Benchmark for C8H21NO4S (P-1)

Volume. Calculations give 8.035 Å³/atom with rVV10 and 7.92 Å³/atom with r²SCAN+rVV10. Measurements give 8.43 Å³/atom (295 K, diffraction).